Computed values

ordered CdAl0.5In1.5O4 [R-3m] (+3.6% biaxial strain in the (0001) plane) was studied in PBE, where its volume equals 14.1 Å³ per atom.

hexagonal diamond Si [P63/mmc] was studied in LDA, where its lowest optical phonon at the zone centre (negative if imaginary) equals 99.34 cm⁻¹.

Al6PAs5 [P3m1] was studied in PW91 (remark: doubtful: it includes the strain energy of another functional's geometry), where its formation energy equals -0.54 eV per atom.

SnVS4 [P3m1] was studied in MACE-MPA-0+D3(BJ) (machine-learned potential), where its lowest optical phonon at the zone centre (negative if imaginary) equals 11.91 cm⁻¹.

Within PET-MAD-S 1.6 (machine-learned potential), GaInNAs [P3m1] is found to have a volume of 19.0 Å³ per atom.

ordered In0.5Ga0.5Se0.5Te0.5 [R3m] was studied in PET-OMat-S+D3(BJ) (machine-learned potential), where its elastic constant C44 equals 11.94 GPa.

Within MS2, WHfO4 [Pc] (remark: doubtful: it includes the strain energy of another functional's geometry) is found to have a formation energy of -2.49 eV per atom.

Within revPBE, MgSiO3 [R3c] (-2.4% uniaxial strain along [1-100]) is found to have a calculated band gap of 5.00 eV. Experimentally, unstrained MgSiO3 (enstatite, Pbca) has a band gap of 8.8 eV (300 K, normal-incidence specular reflectance).

Within PET-OMat-S (machine-learned potential), NbSi5C6 [P3m1] is found to have a shear modulus (Hill average) of 63.29 GPa, a Young's modulus (Hill average) of 171.7 GPa, an elastic constant C11 of 404.7 GPa, an elastic constant C12 of 98.01 GPa, an elastic constant C13 of 81.69 GPa and an elastic constant C33 of 459.2 GPa.

Within PBE, Nb5TaN6 [Cm] (-1.5% biaxial strain in the (001) plane) is found to have a volume of 10.5 Å³ per atom.

Within PBE, EuGe2-type CaSi2 is found to have a formation energy of -0.37 eV per atom. When CaSi2 (R-3m) is measured, the formation enthalpy is -151 kJ/mol.

Within PBEsol, SnSi6Ge7 [R3m] (-1% uniaxial strain along [0001]) is found to have a mean transverse strain of 0.207 %.

ordered In0.5Ga0.5P [R3m] (on the lattice of InGaAs2) was studied in PET-OMAD-S (machine-learned potential), where its lowest optical phonon at the zone centre (negative if imaginary) equals 66.75 cm⁻¹.

Within r2SCAN, delafossite TaCuN2 (+1.2% biaxial strain in the (0001) plane) is found to have a lattice constant a of 3.180 Å, a lattice constant c of 17.33 Å, a density of 8.945 g/cm³, a mean distance to the nearest neighbour of 1.914 Å, a shortest distance from N to its first shell of neighbours of 1.849 Å and a longest distance from N to its first shell of neighbours of 1.849 Å. Experiment gives unstrained TaCuN2 (R-3m) a = 3.136, c = 17.438 Å (293 K, diffraction).

TaReS3Se [P3m1] was studied in PBE+rVV10L, where its density of states within about 0.2 eV of the Fermi level equals 0.687 states/eV per atom, its spin polarisation near the Fermi level equals 14.37 % and its largest spin moment on one atom equals 0.281 μB.

FeCo3 [Pm-3m] was studied in LDA (remark: not the ground state), where its bulk modulus equals 187 GPa.

Ga3InAl2As6 [P31m] (+0.8% biaxial strain in the (0001) plane) was studied in PBEsol, where its strain normal to the (0001) plane equals -0.350 %.

Pd4PtCo4Fe3 [Pmm2] (-2.25% biaxial strain in the (010) plane, other dimensions held) was studied in MACE-MPA-0 (machine-learned potential), where its energy relative to the unstrained cell equals 18.26 meV/atom and its mean in-plane stress, positive in tension equals -10.19 GPa.

Ca3Fe2O6 [I4/mmm] was studied in LDA, where its density equals 4.481 g/cm³, its mean distance to the nearest neighbour equals 1.966 Å, its lattice constant a equals 3.653 Å, its lattice constant c equals 18.21 Å and its mean distance from the Ca site to its first shell of neighbours equals 2.488 Å.

ScZnRbN2 [P-4m2] was studied in PBE, where its formation energy equals -0.60 eV per atom.

Within PBE+D3(BJ), Au2Sr [P6/mmm] (-0.5% biaxial strain in the (0001) plane) is found to have a volume of 24.8 Å³ per atom. Experiment gives unstrained Au2Sr (Imma) a volume of 24.15 Å³/atom (diffraction).

Within rSCAN, ordered MnSe0.5Te0.5 [P2/m] (-1.5% uniaxial strain along [001]) is found to have a net magnetic moment of 0.00 μB per atom.

gamma′-Fe4C [Pm-3m] (+0.8% uniaxial strain along [110]) was studied in PBE, where its density of states within about 0.2 eV of the Fermi level equals 1.023 states/eV per atom, its spin polarisation near the Fermi level equals -71.13 %, its largest spin moment on one atom equals 2.801 μB, its energy relative to the unstrained cell equals 0.201 meV/atom and its uniaxial stress, positive in tension equals 0.899 GPa.

ordered InGa0.5Al0.5S3 [P-6m2] (at 0.5 GPa) was studied in r2SCAN, where its volume equals 20.8 Å³ per atom.